Calculated properties

At the DFT (LDA) level, C5H3ClN2O2 (space group P1, #1) (at 4 GPa) shows a calculated minimum direct band gap of 2.410 eV.

According to DFT-PBEsol, cubic CdCl3Cs has a calculated minimum direct band gap of 2.287 eV. When CdCl3Cs (P63/mmc) is measured, the optical gap is 4.75 eV (optical absorption).